First-principles data

r²SCAN+rVV10 predicts that anti-PbCl2-type dicesium sulfide has a volume of 39 Å³ per atom. Experiment gives Cs2S (Pnma) a volume of 39.93 Å³/atom (diffraction).